Q: What does MS-B86bl give for an atomically thin sheet of TiNbSe in P4/nmm, tetragonal (1L)?
A: The mean density of states in a window of roughly ±0.2 eV centred on EF is 0.606 states/eV per atom.

Q: What does optB88-vdW give for the (100) surface plane of perovskite InCrO3 (10.7 Å thin film) (remark: not the ground state; doubtful: it includes the strain energy of another functional's geometry)?
A: The surface formation energy is 1.72 J/m2.

Q: What does r²SCAN+rVV10 give for Co2FeAl in I4/mmm, tetragonal?
A: The mean density of states in a window of roughly ±0.4 eV centred on EF is 0.369 states/eV per atom, the DOS spin polarization near EF is 2.86 % and the maximum atom-resolved spin moment is 2.941 μB.
In experiments on CoFe0.5Al0.5 (Pm-3m), the ordered moment is 2.68 μB (film, 10 nm, for Fe, 300 K, XMCD sum rules).

Q: What does r2SCAN give for Mg2Zn3SSe4 in Cm, monoclinic?
A: The average volume per atom is 23.4 Å^3/atom.

Q: What does PBEsol give for the (100) surface plane of CaPt2Ga2 in I4/mmm, tetragonal (4.1 Å thin film)?
A: The surface formation energy is 1.16 J/m2.

Task: estimate the optB86b-vdW result for Sn-site Bi in a sheet of TiNiSnS3 (1 in every 6 substituted) (remark: doubtful).
Answer: work function 4.54 eV

Q: What does r²SCAN+D3(BJ) give for a neutral In-on-Au antisite in AuAg8In3 in P3m1 (48-atom cell, from the pure elements)?
A: The defect formation enthalpy ΔHf is -0.32 eV.

Q: What does rMS-RPBEl give for N-site C in Hf2InN in R-3m, rhombohedral (1 in every 7 substituted)?
A: The mean density of states in a window of roughly ±0.4 eV centred on EF is 0.360 states/eV per atom.

Q: What does revPBE0 give for SnSiO4 in F-43m, cubic?
A: The calculated energy band gap is 5.74 eV.

Q: What does r2SCAN give for the (0001) surface plane of In2Te3 (diindium tritelluride) in R-3c, rhombohedral (10.0 Å thin film)?
A: The CBM depth below vacuum is 5.31 eV.

Task: estimate the r²SCAN+D3(BJ)-ATM result for an atomically thin sheet of MgMoF6 in C2/m, monoclinic (N = 2 layers).
Answer: total magnetic moment per atom 0.25 Bohr magnetons per atom

Q: What does r²SCAN+rVV10 give for the (110) surface of SrCa2Al in P4mm (10.9 Å film)?
A: The mean density of states in a window of roughly ±0.2 eV centred on EF is 0.839 states/eV per atom.

Q: What does r2SCAN give for a neutral vacancy on the Co sublattice (next to 8 Co and 4 Ir) in TiIrCo6 in P4/mmm, tetragonal (32-atom supercell, referenced to the pure elements) (remark: doubtful)?
A: The defect formation enthalpy ΔHf is 1.60 eV.

Q: What does r²SCAN+rVV10 give for a neutral vacancy on the In sublattice (site 2 of 3) in In3Ga5P6As2 in R3m, rhombohedral (48-atom supercell, referenced to the pure elements)?
A: The defect formation enthalpy ΔHf is 3.90 eV.

Task: estimate the r²SCAN-L result for a neutral Ti-on-Ru antisite (site 2 of 3) in Ti3Ta2NbRu6 in I4mm (24-atom cell, from the pure elements) (remark: doubtful: it includes the strain energy of another functional's geometry).
Answer: defect formation enthalpy ΔHf 0.10 eV

Task: estimate the HSE12 result for the (10-10) surface plane of Zr4CN3 in P-3m1, trigonal (13.8 Å thin film).
Answer: mean density of states in a window of roughly ±0.2 eV centred on EF 0.188 states/eV per atom

Q: What does PBEsol give for a neutral vacancy on the Be sublattice (next to 4 Te) in Be2Zn4SeTe5 in Cm, monoclinic (36-atom supercell, referenced to the pure elements)?
A: The defect formation enthalpy ΔHf is 1.77 eV.

Task: estimate the PET-OMAD-S (machine-learned potential) result for Zr4PtZn in C2/m.
Answer: lowest q = 0 optical phonon frequency ν_opt (minus sign if imaginary) 27.29 cm^-1

Task: estimate the rVV10 result for an atomically thin sheet of In4Se3S in Pm, monoclinic (1L) (remark: doubtful).
Answer: ionization potential 6.11 eV

Task: estimate the PBEsol result for Al-site Ga in MnAl (manganese aluminum) in P4/mmm, tetragonal (doped with 10% gallium).
Answer: cell length a 2.721 Å, lattice parameter c 3.441 Å, doped-site bond distance d_avg, averaged over the 12 nearest neighbours 2.628 Å and volume change per atom -0.066 %

Q: What does LDA give for an atomically thin sheet of TlGeF2Br in P2_1/m, monoclinic (N = 2 layers) (remark: doubtful: the cell may not be fully relaxed)?
A: The CBM depth below vacuum is 3.61 eV.

Q: What does PBEsol give for Zn-site Ag in ScPt6Zn in P4/mmm, tetragonal (1 in every 4 substituted)?
A: The mean density of states in a window of roughly ±0.4 eV centred on EF is 0.725 states/eV per atom.

Task: estimate the r²SCAN+rVV10 result for Mo substituting for Mg in MgTa2O6 in P42/mnm (1 in 4).
Answer: calculated maximum gap around the Fermi energy 1.916 eV and calculated energy of the lowest unoccupied state relative to the highest occupied state 0.145 eV
In experiments on undoped MgTa2O6 (P42/mnm), the band gap is 4.28 eV (absorption edge in optical transmission).

Task: estimate the rVV10 result for Te-site I (site 1 of 4) in HfZrTa2Te8 in P-3m1, trigonal (1 in every 24 substituted).
Answer: ΔE_sub -0.63 eV

Q: What does PBEsol give for K5CuBi2 in R-3m, rhombohedral?
A: The average volume per atom is 36.7 Å^3/atom.

Q: What does r2SCAN give for a neutral vacancy on the O sublattice (next to 3 Mo) in Ni2Mo3O8 in P6_3mc, hexagonal (supercell size: 26 atoms)?
A: The net μ_spin per cell is 8 μB and the maximum atom-resolved spin moment is 1.665 μB.

Q: What does PBE0-1/3 give for SnSiAs2S2 in P1, triclinic (remark: doubtful: it includes the strain energy of another functional's geometry)?
A: The ΔE_mix vs. P-1 SiAsS and P-1 SnAsS is 5.131 meV/atom.

Q: What does HISS+SOC give for an atomically thin sheet of HfPt4S4Se6 in Cm, monoclinic (N = 2 layers)?
A: The calculated minimum vertical band gap is 1.612 eV.

Q: What does LDA give for Se-site Br in NbW3S7Se in P3m1, trigonal (1 in every 4 substituted)?
A: The mean density of states in a window of roughly ±0.4 eV centred on EF is 0.167 states/eV per atom.

Task: estimate the r2SCAN result for TlGeVCl6 in P312.
Answer: cell length a 6.527 Å and lattice parameter c 6.990 Å

Task: estimate the HSE06 result for a neutral vacancy on the Si sublattice (next to 3 Rh, 1 Si and 5 Y) in Y3RhSi3 in P-1, triclinic (supercell size: 28 atoms).
Answer: mean density of states in a window of roughly ±0.4 eV centred on EF 0.456 states/eV per atom

Task: estimate the HSE03 result for Zr-site Pd in ZrNi2Si2 in I4/mmm, tetragonal (1 in every 5 substituted).
Answer: mean density of states in a window of roughly ±0.4 eV centred on EF 0.413 states/eV per atom